DFT results

Q: What does DFT-PBEsol give for neutral Ga on the Al site in ordered Ga0.75Al0.25As0.5Sb0.5 [C2] (supercell of 32 atoms)?
A: The calculated widest gap near the Fermi level is 0.388 eV and the calculated gap between filled and empty levels is 0.388 eV.

Task: estimate the DFT-HSE06 result for a Ge atom occupying a Ga lattice site (site 2 of 2) in hexagonal gallium(III) sulfide [P61] (1 of 12 replaced) (remark: doubtful).
Answer: calculated widest gap near the Fermi level 1.486 eV
When undoped Ga2S3 (α, monoclinic, Cc) is measured, the optical gap is 3.44 eV.

Q: What does DFT-HSE06 give for a Pb atom occupying a Sc lattice site (site 3 of 3) in Al3 In1 N7 Sc3 [Cm] (1 of 9 replaced) (remark: doubtful: the cells may differ in a second way, such as a distortion that only some of them made, so their differences needn't come from the stated change)?
A: The calculated widest gap near the Fermi level is 1.332 eV and the calculated gap between filled and empty levels is 0.820 eV.

Q: What does DFT-HSE06 give for Ga6AlSb7 [P1]?
A: The calculated widest gap near the Fermi level is 0.935 eV and the calculated gap between filled and empty levels is 0.935 eV.

Q: What does N12-SX give for a neutral Te monovacancy (site 5 of 5) in ordered W0.25Mo0.75Se0.75Te1.25 [P1] (supercell of 24 atoms)?
A: The calculated widest gap near the Fermi level is 0.536 eV and the calculated gap between filled and empty levels is 0.536 eV.

Q: What does DFT-r2SCAN give for Ge6 Sb1 Si9 [P1] (intermediate pair)?
A: The calculated widest gap near the Fermi level is 0.390 eV and the calculated gap between filled and empty levels is 0.000 eV.

Q: What does HISS give for a neutral N interstitial in Ac2 Cl1 N1 O1 [P3m1] (supercell of 30 atoms) (remark: doubtful)?
A: The calculated widest gap near the Fermi level is 1.942 eV.

Q: What does DFT-r2SCAN give for a Cl atom occupying a Se lattice site (3-fold site) in Cu1 La1 Se2 [P21/c] (1 of 16 replaced)?
A: The calculated widest gap near the Fermi level is 1.100 eV and the calculated gap between filled and empty levels is 0.000 eV.

Task: estimate the DFT-HSE06 result for In substituting for Ge in Bi4Ge3O12 [I-43d] (1 in 6).
Answer: calculated widest gap near the Fermi level 4.327 eV, calculated gap between filled and empty levels 0.000 eV, net spin moment of the cell 1 μB and largest spin moment on one atom 0.071 μB
Measurements on undoped Bi4Ge3O12 (eulytite, I-43d) find a band gap of 4.1 eV (298 K, approximate value).

Q: What does DFT-HSE06 give for ordered Ga0.125Al0.875P0.875As0.125 [Cm]?
A: The calculated widest gap near the Fermi level is 2.174 eV and the calculated gap between filled and empty levels is 2.174 eV.

Task: estimate the DFT-HSE06 result for ordered Cd0.25Zn0.75S0.25Te0.75 [Pm].
Answer: calculated widest gap near the Fermi level 1.787 eV and calculated gap between filled and empty levels 1.787 eV

Task: estimate the DFT-HSE06 result for a neutral Ge monovacancy (site 2 of 3) in ordered Sn0.5Ge0.5Se [P3m1] (supercell of 36 atoms).
Answer: calculated widest gap near the Fermi level 0.484 eV and calculated gap between filled and empty levels 0.000 eV

Task: estimate the DFT-PBEsol result for a Si atom occupying a Ga lattice site (site 1 of 3) in a sheet of ordered In0.25Ga0.75Se (with 5.56% silicon).
Answer: calculated widest gap near the Fermi level 1.644 eV and calculated gap between filled and empty levels 0.000 eV

Q: What does DFT-r2SCAN give for a Sn atom occupying a Ti lattice site in Ruddlesden–Popper Sr3Ti2O7 [I4/mmm] (1 of 8 replaced)?
A: The calculated widest gap near the Fermi level is 2.374 eV and the calculated gap between filled and empty levels is 2.374 eV.
In experiments on undoped Sr3Ti2O7 (I4/mmm), the optical gap is 3.22 eV (taken as an indirect gap, at an unstated temperature, by photocurrent spectroscopy).

Q: What does DFT-HSE06 give for a Ge atom occupying a Sb lattice site (site 2 of 2) in ordered Rb0.5K0.5SbS2 [C2] (1 of 8 replaced)?
A: The calculated widest gap near the Fermi level is 1.274 eV, the calculated gap between filled and empty levels is 1.274 eV, the net spin moment of the cell is 1 μB and the largest spin moment on one atom is 0.204 μB.

Q: What does DFT-HSE06 give for B4N3P [Amm2]?
A: The calculated widest gap near the Fermi level is 1.381 eV and the calculated gap between filled and empty levels is 1.381 eV.

Q: What does SCAN0 give for Ca1 Pb1 S4 Sr2 [P2/m]?
A: The calculated widest gap near the Fermi level is 4.000 eV and the calculated gap between filled and empty levels is 4.000 eV.

Task: estimate the r²SCAN-L result for a neutral Sb monovacancy in Sb2 Se5 Sn2 [P-3m1] (supercell of 36 atoms).
Answer: calculated widest gap near the Fermi level 0.332 eV and calculated gap between filled and empty levels 0.000 eV

Q: What does r²SCAN+SOC give for a Ru atom occupying a Mg lattice site in magnesium acetylide (MgC2) [P42/mnm] (1 of 16 replaced)?
A: The calculated widest gap near the Fermi level is 2.003 eV and the calculated gap between filled and empty levels is 2.003 eV.

Task: estimate the HSEsol result for a neutral In vacancy in InAlI4 [P21/m] (24-atom cell).
Answer: calculated widest gap near the Fermi level 2.641 eV, calculated gap between filled and empty levels 0.703 eV, net spin moment of the cell 1 μB and largest spin moment on one atom 0.343 μB

Q: What does r²SCAN+D3(BJ)-ATM give for Al substituting for In (site 6 of 6) in ZnIn6GeN8 [Pm] (1 in 12)?
A: The calculated widest gap near the Fermi level is 0.266 eV and the calculated gap between filled and empty levels is 0.266 eV.

Q: What does DFT-HSE06 give for an In atom occupying a Ge lattice site in post-perovskite magnesium metagermanate (with 16.7% indium) (remark: doubtful: the cell isn't fully relaxed)?
A: The calculated widest gap near the Fermi level is 3.260 eV, the calculated gap between filled and empty levels is 0.133 eV, the net spin moment of the cell is 1 μB and the largest spin moment on one atom is 0.217 μB.
In experiments on undoped MgGeO3 (Pbca), the optical gap is 5.68 eV (polycrystal, 295 K, diffuse reflectance).

Task: estimate the DFT-HSE06 result for a neutral Se monovacancy (4-fold site) in H1 K1 Se3 [P-1] (supercell of 30 atoms).
Answer: calculated widest gap near the Fermi level 1.842 eV and calculated gap between filled and empty levels 1.842 eV

Task: estimate the HSE06+D3(BJ) result for S2 Sb2 Se1 [C2/m].
Answer: calculated widest gap near the Fermi level 1.426 eV and calculated gap between filled and empty levels 1.426 eV
In the lab, S2 Sb2 Se1 (alloy, Pnma) shows a band gap of 1.42 eV (film, optical transmission).